Computed values

Calculations on BiMnSbO₆ (No. 149) with r2SCAN+rVV10 yield a V/N of 12.5 A^3/atom.
Calculations on Sc₃O₂S₂ (No. 166) (spin-orbit: if heavy) with isotropic Eliashberg theory in r2SCAN yield an isotropic Eliashberg Tc (r2SCAN, SOC-corrected where applicable) of 20.8 K.
Experimentally, BaTeO3 (P21/m) has a volume of 18.76 Å³/atom (diffraction). Calculations on BaTeO3 (P41) with DFT-r2SCAN yield a V/N of 18.8 A^3/atom.
With HSE06+D3, we obtain for AsTeI (No. 160) an ε∞ of 14.62, a frequency of the softest optical mode at the Brillouin-zone center of 78 cm⁻¹ and a highest phonon frequency at Γ with the non-analytical term correction of 239 cm⁻¹.
With Boltzmann equation in r2SCAN+rVV10, we obtain for yttrium indium selenide (Y₃InSe₆) (No. 36) an off-diagonal share of the lattice thermal conductivity at 300 K from r2SCAN Boltzmann transport of 9.32 %, a max/min LTC anisotropy at 300 K (DFT-r2SCAN + BTE) of 1.48, a minimum principal component of κph(300 K) from the BTE at the r²SCAN level of 1.68 W m⁻¹ K⁻¹, a mean fractional phonon linewidth at T = 300 K from r²SCAN Boltzmann transport calculations of 1.47 % and an average lattice thermal conductivity at 300 K from the Boltzmann transport equation with r2SCAN of 2.14 W m⁻¹ K⁻¹.
Experiment gives SiS2 (I-42d) a volume of 21.34 Å³/atom (diffraction). Calculations on SiS₂ (No. 129) with DFT-r2SCAN yield a V/N of 27.9 A^3/atom.
Calculations on the (101) surface of TaBO4 (I41/amd) with DFT-r2SCAN yield an ionisation energy of 7.48 eV.
Calculations on Ba₂Sr₂Al₂TaNbO₁₂ (No. 47) with DFT-HSE06 yield a V/N of 12.2 A^3/atom.
With r2SCAN+U, with HSE06's ε∞, we obtain for NiAs2O4 (P42/mbc) a highest phonon frequency at Γ with the non-analytical term correction of 826 cm⁻¹ and a zero-frequency birefringence of 0.75.
With a photodiode's simulation (drift-diffusion, with HSE06's gap and AMSET on r2SCAN's bands), we obtain for AlHCl₂ (No. 71) (wavelength: 193, thickness: 2000, diameter: 80, bias: 5, gap: HSE06, bands: semilocal) a photodiode 3 dB bandwidth of 1.02 GHz, a QE (λ = 193 nm) of 100 %, a bandwidth-efficiency product of 1.02 GHz and a saturation photocurrent per unit area of 71.6 A/cm².
Calculations on Cs2SrCdBiAs (Pmc21) with PBE0 yield a formation energy of -0.64 eV per atom.
Calculations on ZrV3O8 (Pc) with r2SCAN+U yield a V/N of 10.2 A^3/atom.
With strained cells' stresses (r2SCAN+rVV10), we obtain for radium cadmium antimonide (RaCd₂Sb₂) (No. 62) (temperature: 600, bands: hse06, carriers: electrons, doping: 19) an input longitudinal modulus for the AMSET calculation of 66 GPa.
With DFT-r2SCAN, we obtain for LiHf₄TiCo₅Sb₄Te₂ (No. 156) a formation energy of -0.70 eV per atom.
With G0W0 from r2SCAN, we obtain for strontium nickel hydride (SrNiH₃) (No. 221) (start: r²SCAN) a quasiparticle renormalization factor Z at EF from G₀W₀ on top of r²SCAN of 0.59, a reduction in band dispersion at EF by G₀W₀ corrections to r²SCAN of 18 % and a G0W0 occupied bandwidth (r2SCAN starting point) of 2.58 eV.
With r2SCAN+rVV10, we obtain for GaGeAsTe (No. 160) (temperature: 300) a highest principal lattice thermal conductivity (LTC) at 300 K from an r2SCAN phonon BTE calculation of 24.47 W m⁻¹ K⁻¹, a lattice contribution to the thermal conductivity at 300 K (directional average, single isotope per element, r2SCAN + BTE) of 17.89 W m⁻¹ K⁻¹, a four-phonon contribution to the total scattering rate of heat-carrying phonons at 300 K (BTE, r2SCAN) of 9.0 %, a cutoff MFP giving half of the total lattice thermal conductivity at 300 K by the BTE with the r2SCAN meta-GGA of 145.2 nm, a κ_lat along the a axis at 300 K from the phonon Boltzmann equation in r2SCAN of 24.47 W m⁻¹ K⁻¹ and a r2SCAN lattice thermal conductivity κL in the b direction at 300 K from the phonon Boltzmann equation of 24.47 W m⁻¹ K⁻¹.
Calculations on InSbTeSe2 (R3m) (temperature: 900, bands: hse06, carriers: holes, doping: 19) with r2SCAN's bands fitted to HSE06's (with spin-orbit coupling) yield an input bandgap (HSE06+SOC) of 0.68 eV.
With r2SCAN with the coupling to phonons, we obtain for Hf2Zr3Ir3 (P63/mcm) a linear specific heat coefficient at the r2SCAN level of 27.05 mJ/(mol K²).
With DFT-r2SCAN, we obtain for potassium antimonide (KSb) (No. 62) a net magnetization of 0.00 μB/atom.
Calculations on cesium copper oxide (CsCuO₂) (No. 63) (temperature: 300) with r2SCAN+U yield a r²SCAN+U Boltzmann transport lattice thermal conductivity κ_lat along [001] at 300 K of 12.03 W m⁻¹ K⁻¹.
Calculations on titanium niobium oxide (TiNbO₄) (No. 109) with r2SCAN+U yield a ρ of 4.97 g/cm3 and a ΔE vs. competing phases of -11 meV atom⁻¹.
With r2SCAN+rVV10, we obtain for copper magnesium aluminum telluride (CuMg₂AlTe₄) (No. 82) a shear elastic modulus of 18 GPa and a modulus of elasticity of 48 GPa.
With r2SCAN, intrinsic part, bands filled at 300 K, we obtain for PbPoTe (No. 69) a r²SCAN intrinsic SHC for a spin current polarized along its flow direction of 240 ħ/e S/cm and a spin-Hall conductivity (SHC) at the r²SCAN level of 143 ħ/e S/cm.
With r2SCAN+U, we obtain for iron chromium oxide (FeCrO₃) (No. 33) a bulk elastic modulus of 187 GPa.